Simulation summary

crystal, symmetry, lab value, functional, V/N [Å³ per atom]
MgHg4Te5, I-4m2, -, DFT-r2SCAN, 35.1
Li4BeCl6, Cc, -, r2SCAN+rVV10, 19.7
Zn5Ca, "P6/mmm, No. 191", -, DFT-r2SCAN, 17.0
Fe2TiO5, Cmcm, volume = 11.32 Å³/atom (diffraction), r2SCAN+U, 11.5
Zr2Ge, "P-62m, No. 189", -, DFT-r2SCAN, 20.4
Pd8Er3Sb4, "Fm-3m, No. 225", -, DFT-r2SCAN, 18.9
Zn2Pb3O8, "C2/m, No. 12", -, DFT-r2SCAN, 13.5
Cu3Ca2, "Cmce, No. 64", -, DFT-r2SCAN, 19.8
Pb2OSe, P4/nmm, -, DFT-r2SCAN, 26.9
Mn5SiC, Cmcm, Mn5SiC (Cmc21): volume = 11.16 Å³/atom (diffraction), DFT-r2SCAN, 11.2
MgSc2S3, I4/mmm, -, DFT-r2SCAN, 17.7
hexagonal antiperovskite BiBa3N, -, -, DFT-HSE06, 34.4